At the ωB97M-V//ωB97X-D3(BJ) level, gaseous NbH4⁻ (triplet, anion of: niobium tetrahydride) (remark: the singlet is spin-contaminated, so the true gap is probably about twice this) shows a singlet–triplet electronic energy gap (E_S − E_T) of 0.34 eV.
According to ωB97X-D3(BJ), gaseous GeHCl2 (name: dichlorogermyl radical) has a Ge–H distance of 1.548 Å, a Ge–Cl distance (center to ligand) of 2.144 Å, an angle Cl-Ge-Cl of 108 degrees and a Cl–Ge–H angle of 108 degrees.
According to rev-vdW-DF2//r2SCAN+rVV10, the reaction O-H* + HfCl4 → O-HfCl3* + HCl at a full inhibitor layer of butylphosphonic acid (bound by BuPO3H2 + OH* → PC4H10O3* + H2O; 3.4 per nm²), less one molecule per cell, on amorphous MoO₃ with an OH density of 4.1 nm⁻², as a model of native Mo oxide (1.46 nm² cell) (remark: not checked against measurements; a structure isn't fully relaxed; one patch of a glass that a learned potential made; the reference layer relaxed to a lower form) has a ΔE_rxn (separated reactants → separated products) of -0.94 eV.
Measurements on BP (F-43m) find a volume of 11.68 Å³/atom (diffraction). According to rev-vdW-DF2, zinc-blende boron phosphide has a cell volume per atom of 11.7 Å^3/atom.
According to r2SCAN, an O atom (neighbours Ga at 1.89 Å (which has 4 O), Ga at 1.94 Å (4 O), In at 2.18 Å (5 O), Zn at 2.28 Å (4 O); 2.11 Å from the defect) at an O vacancy (charge +1; the missing O was bonded to 1 In, 1 Ga and 1 Zn; nearest metals Zn at 1.7 Å, Ga at 1.9 Å, In at 2.6 Å, Ga at 3.0 Å and Ga at 3.0 Å) in amorphous oxide with a metal composition of In:Ga:Zn = 1:3:2 (remark: a learned potential made the glass; this form is never the stable one in HSE06) has a s contribution to the local spin moment in the PAW sphere of 0.008 electrons and a p spin population ρ_p inside the atom's PAW sphere of 0.039 electrons.
According to PBEsol + a Boltzmann size-effect model, cubic metallic lithium [Fm3̄m] (averaged over orientations, single crystal with fully diffuse surfaces) has a thin-film resistivity at 295 K and 5 nm thickness of 19.1 μΩ cm, a thin-film resistivity at 295 K and 10 nm thickness of 14.5 μΩ cm, a thin-film resistivity at 295 K and 20 nm thickness of 12.0 μΩ cm and a thin-film resistivity at 295 K and 50 nm thickness of 10.6 μΩ cm.
At the PBE0-D3(BJ)//ωB97X-D3(BJ) level, the gas-phase ion-pair formation e⁻ + S2 → S⁺ + S⁻ + e⁻ (parent molecule: disulfur) (remark: not checked against measurements) shows a 0 K thermochemical limit for the reaction of 12.92 eV.
According to HSE06 on r2SCAN geometries, an In atom (bonded to 4 O and 1 H; to 5 O without the defect; 2.19 Å from the defect) at an O vacancy holding two H (charge +2; as one H on metal and a hydroxyl; the missing O was bonded to 2 In, 1 Ga and 1 Zn; nearest metals Ga at 1.7 Å, Zn at 2.2 Å, In at 2.3 Å, In at 2.3 Å and In at 3.7 Å) in amorphous InGaZnO₄ generated with a cooling rate of 270 K/ps (remark: such values missed their lab check, which had only other elements; a learned potential made the glass; the sign means little, as η is near 1) has a ¹¹⁵In C_Q of -107 MHz.
At the PBEsol level, Ta ad-cluster of 5 atoms on Ir(111) (unreacted with the surface) (remark: the same calculation in r2SCAN+rVV10 missed its lab check) shows an energy of the heaped or upright form less the flat-lying form of 0.99 eV.
According to r2SCAN, In2O3 (Ia-3) with Nb on 3.12% of the In sites (9.5×10²⁰ cm⁻³) (periodic array of neutral dopants, site beside 6 O, at the undoped r2SCAN lattice, site symmetry 2, no spin-orbit coupling) (remark: the same calculation in HSE06 missed its lab check; another form is close in energy, and other methods may prefer it) has a calculated band gap change of the undoped host at the same electron concentration in a jellium background of -0.042 eV, a shift of the absorption edge to higher energy in the dopant-free host with the same number of extra electrons in jellium of 1.684 eV, a conductivity effective mass of the undoped host with an equal electron concentration in jellium of 0.462 m₀ and a bare plasma frequency ω_p of the dopant-free host with equally many electrons in jellium of 2.39 eV.
At the optB88-vdW//r2SCAN+rVV10 level, the reaction [C4H12NSi]* + Ru(chd)(CO)3 → [C4H12NSi]Ru(chd)(CO)2* + CO (Ru(chd)(CO)3 = tricarbonyl(1,3-cyclohexadiene)ruthenium) at a full inhibitor layer of bis(dimethylamino)dimethylsilane (bound by SiMe2(NMe2)2 + H* → SiC4H12N* + C2H7N; 2.1 per nm²), less one molecule per cell, on amorphous SiO₂ with 4.1 OH/nm² (1.45 nm² cell) (remark: not checked against measurements; one patch of a glass that a learned potential made; the reference layer relaxed to a lower form; the slab has a lower form) shows an energy change of reaction from isolated reactants to adsorbed products of 0.36 eV and a ΔE_rxn (separated reactants → separated products) of 0.55 eV.
According to rev-vdW-DF2//r2SCAN+rVV10, the reaction [C2H3O2]* + Ru(EtCp)2 → EtCp* + [C2H3O2]Ru(EtCp) (Ru(EtCp)2 = bis(ethylcyclopentadienyl)ruthenium) at a full inhibitor layer of acetic acid (bound by AcOH + OH* → C2H3O2* + H2O; 3.4 per nm²), less one molecule per cell, on amorphous WO3 with 4.1 OH per nm² (a model of tungsten's native oxide) (1.46 nm² cell) (remark: not checked against measurements; a higher saddle may lie on the way; an inhibitor lifts off the surface, over an unknown barrier; from a constrained structure, not a true saddle; its electronic state is in doubt; may be too low, as electrons probably enter the slab's coarsely sampled conduction band; one patch of a glass that a learned potential made) has an activation energy from the adsorbed state of 2.47 eV.